DFT results

Formula & Symmetry & System & Functional & Remark & Result & lab value \\
\hline
C$_{16}$H$_{8}$Br$_{2}$N$_{2}$O$_{2}$ & P2$_{1}$/c, no. 14 & - & r2SCAN+D3(BJ) & - & formation energy from the elements -0.15 eV/atom & - \\
Mo$_{5}$N$_{3}$W & P3m1, no. 156 & - & PET-OMAD-S (machine-learned potential) & - & V/N 11.7 Å³ per atom & - \\
GeSiTi & Amm2, no. 38 & under biaxial strain of +0.75% in the (010) plane & r2SCAN meta-GGA & - & cell length a 3.641 Å; b 3.574 Å; lattice parameter c 14.10 Å; ρ$_{calc}$ 5.381 g/cm^3; nearest-neighbor distance averaged over all atoms 2.550 Å; minimum distance from Ge to its nearest neighbors 2.464 Å & - \\
Rh2O3(II)-type Fe$_{2}$O$_{3}$ & Pbcn, no. 60 & +1% axial strain in the [100] direction & r2SCAN-L & - & average DOS within approximately ±0.4 eV of the Fermi level 0.785 states/eV per atom; spin polarization near E$_{F}$ -11.61 %; maximum local spin moment 3.984 μB & unstrained Fe2O3 (α, corundum, R-3c): ordered moment 5 μB (for Fe) \\
IrMo$_{3}$Ta$_{4}$ & Pmmm, no. 47 & - & PET-MAD-S 1.6 (machine-learned potential) & - & lowest Γ-point phonon frequency excluding acoustic modes (imaginary reported as negative) 79.82 cm-1 & - \\
FeNi$_{3}$Rh$_{3}$ & I4mm, no. 107 & - & PET-OMat-S (machine-learned potential) & - & isotropic shear modulus μ (Hill approximation) 91.48 GPa; Young's modulus E in the Hill approximation 237.6 GPa; second-order elastic constant C$_{11}$ 334.2 GPa; second-order elastic constant C$_{12}$ 108.2 GPa; second-order elastic constant C$_{13}$ 163.1 GPa; second-order elastic constant C$_{33}$ 240.3 GPa & - \\
Bi$_{2}$Cl$_{8}$Hg$_{3}$S$_{2}$ & C2/m, no. 12 & (100) biaxial strain, ε$_{∥}$ = +1.6%, ε$_{⊥}$ = 0 & HSE06@PBE & - & theoretical minimum vertical band gap 3.992 eV & unstrained Bi2Cl8Hg3S2 (C2/m): band gap 3.26 eV (optical measurement) \\
Ca2IrO4 & I4/mmm & on the lattice of Sr2IrO4 & BLYP & - & average DOS within approximately ±0.2 eV of the Fermi level 0.563 states/eV per atom & - \\
RbS$_{2}$V & R$\bar{3}$m, no. 166 & - & PET-OMat-S (machine-learned potential) & - & V/N 22.0 Å³ per atom & - \\
Lu$_{2}$O$_{6}$PtZn & C2/m, no. 12 & - & MACE-MPA-0 (machine-learned potential) & without LO-TO splitting & highest-frequency Γ mode without LO–TO splitting 629 cm-1 & - \\
GaInMgS$_{4}$ & R3m, no. 160 & - & HSE06 hybrid DFT & - & theoretical energy band gap 1.75 eV & - \\
AuBiOSe & P4/nmm & on the lattice of AgBiOSe & HSE06 hybrid DFT & - & theoretical energy band gap 0.52 eV & - \\
HfPbSe$_{3}$ & Pm$\bar{3}$m, no. 221 & - & WC & - & theoretical energy band gap 0.00 eV & - \\
Co$_{4}$NbPt & F$\bar{4}$3m, no. 216 & (001) biaxial strain, ε$_{∥}$ = +3%, ε$_{⊥}$ = 0 & DFT-LDA & - & strain-induced change in total energy 37.86 meV/atom; avg. in-plane stress (+ = tension) 15.24 GPa & - \\
KBiSTe & R3m & - & WC & - & theoretical minimum vertical band gap 1.387 eV & - \\
C$_{4}$H$_{4}$GaI$_{3}$N$_{2}$ & P$\bar{1}$, no. 2 & at 6 GPa & SCAN0 & - & theoretical minimum vertical band gap 3.910 eV & - \\
AcBi$_{2}$Li$_{2}$Na & P$\bar{3}$m1, no. 164 & - & mBEEF & - & conduction-band effective mass 0.37 m₀ & - \\
Fe3Ni2 & P-3m1 & - & r2SCAN meta-GGA & - & average DOS within approximately ±0.2 eV of the Fermi level 0.624 states/eV per atom; spin polarization near E$_{F}$ -56.77 %; maximum local spin moment 3.098 μB & Fe0.6Ni0.4 (alloy, Fm-3m): ordered moment 2.44 μB (polycrystal, for Fe, 298 K, disordered, neutron scattering) \\
Co$_{3}$Ni$_{2}$Ru$_{2}$ & R3m, no. 160 & - & DFT (PBEsol) & not the ground state & magnetization M 0.74 Bohr magnetons per atom & - \\
HfInV$_{2}$ & P4/mmm, no. 123 & - & r2SCAN meta-GGA & not the ground state; doubtful & formation energy from the elements 0.12 eV/atom & - \\
ordered AlSe$_{0.75}$S$_{0.25}$ & P3m1, no. 156 & - & rev-vdW-DF2 & - & formation energy from the elements -0.80 eV/atom & - \\
CdMgO$_{6}$Zn$_{4}$ & P3, no. 143 & - & DFT (PBEsol) & - & V/N 12.5 Å³ per atom & - \\
C$_{3}$I$_{3}$N$_{3}$ & R$\bar{3}$c, no. 167 & at 3 GPa & rVV10 & - & conduction-band effective mass 0.85 m₀ & - \\
CeNi & Cmcm, no. 63 & +1% strain along the [010] axis, no transverse cell relaxation & PBEsol+SOC & - & average DOS within approximately ±0.2 eV of the Fermi level 2.777 states/eV per atom; mean carrier speed at the Fermi energy 1.160 10⁵ m/s & - \\
SbCl5 & P63/mmc & at 1 GPa & DD-RSH-CAM & - & theoretical minimum vertical band gap 4.607 eV & - \\
rhombohedral FLaO & - & - & DD-r2SCANH & - & theoretical energy band gap 7.01 eV & - \\
LaO$_{6}$Sr$_{2}$Ta & C2/m, no. 12 & under biaxial strain of -2% in the (001) plane & r2SCAN meta-GGA & - & reciprocal of the direction-averaged inverse hole effective mass 2.753 m₀; strain-induced change in total energy 7.062 meV/atom; avg. in-plane stress (+ = tension) -3.617 GPa & - \\
Au2CuIn4 & C2/m & at 1 GPa & PET-MAD-S 1.6 (machine-learned potential) & - & V/N 20.8 Å³ per atom & - \\
ScO2 & I41/amd & - & DFT-LDA & - & formation energy from the elements -2.82 eV/atom & - \\
MnCoZn6 & Fm-3m & - & MS-B86bl & - & magnetization M 0.45 Bohr magnetons per atom & - \\
Ag$_{4}$AuHf & F$\bar{4}$3m, no. 216 & - & DFT (PBEsol) & - & V/N 17.6 Å³ per atom & - \\
LuWN3 & C2/m & - & MS-PBEl & doubtful: it includes the strain energy of another functional's geometry & formation energy from the elements -0.79 eV/atom & - \\